DFT results

Crystal & Space group & Functional & Result & observed \\
\hline
RbSmTe2 & R-3m & PBEsol with Hubbard-I f levels & calculated Hubbard-I band gap, where it vanishes or is determined by a 4f level 1.6 eV & - \\
Rb$_2$SeCl$_6$ & Fm-3m & r2SCAN+rVV10 & atomic volume 27.1 A^3/atom & volume = 27.59 Å³/atom (diffraction) \\
thorium selenite & Pnnm & r²SCAN & total magnetic moment per atom 0.00 μ_B/atom & - \\
lutetium(III) sulfide & Fddd & GGA-PBE & total magnetic moment per atom 0.00 μ_B/atom & - \\
Mn$_2$PI & P-3m1 & r2SCAN+rVV10 & atomic volume 22.1 A^3/atom & - \\
TlCdVO$_4$ & P1 & r²SCAN & density ρ 5.63 g cm⁻³; energy relative to competing phases 37 meV/atom; cohesive energy of the solid 4.61 eV/atom & - \\
Ti3HgH3 & Pm-3n & GGA-PBEsol & formation energy per atom -0.45 eV/atom & - \\
Cs3Ag3P2 & Cmcm & r²SCAN & total magnetic moment per atom 0.00 μ_B/atom & - \\
Sr$_2$FeSbO$_6$ & Fm-3m & r2SCAN+rVV10 & largest local moment 3.89 μB; saturation magnetisation μ_0M_s 0.00 T; energy by which FM order is favored over the best competing order -73.4 meV per magnetic atom & - \\
Pt5P2 & C2/c & GGA-PBE & atomic volume 17.2 A^3/atom & - \\
Sc$_4$Ru$_7$Si$_6$ & Im-3m & r²SCAN & formation energy per atom -0.78 eV/atom & - \\
2H-cadmium(II) iodide & P-3m1 & HSE & calculated band gap 3.28 eV & band gap = 3.48 eV (an indirect gap, at 77 K, by optical absorption, on a single crystal) \\